Formula & Symmetry & Method & Result & experiment \\
\hline
Fr$_2$ReF$_7$ & C2/c, monoclinic & DFT (r2SCAN) & mean Bader charge on francium atoms 0.96 e; mean Bader charge on rhenium atoms 2.90 e; mean Bader charge on fluorine atoms -0.69 e & - \\
Sc$_2$Ni$_6$Si & C2/m, monoclinic & DFT (r2SCAN) & width of the energy range where the principal components of Re ε differ in sign 0.00 eV; avg. Im ε$_{inter}$ for λ from 800 to 2500 nm 49 & - \\
YZn$_3$ & Pnma, orthorhombic & DFT (r2SCAN) & ΔE$_f$ -0.41 eV atom⁻¹ & formation enthalpy -160 kJ/mol (give or take 0.02, extrapolated from higher temperatures, at 298 K, from the vapour pressure of zinc) \\
Ba$_3$Cu$_2$As$_4$ & C2/m, monoclinic & r2SCAN+rVV10 & solar absorptance at zero transmittance 59 %; visible transmittance T$_{vis}$ at a film thickness of 10 nm 33 %; width of the energy range where the principal components of Re ε differ in sign 0.00 eV; avg. Im ε$_{inter}$ for λ from 800 to 2500 nm 15 & - \\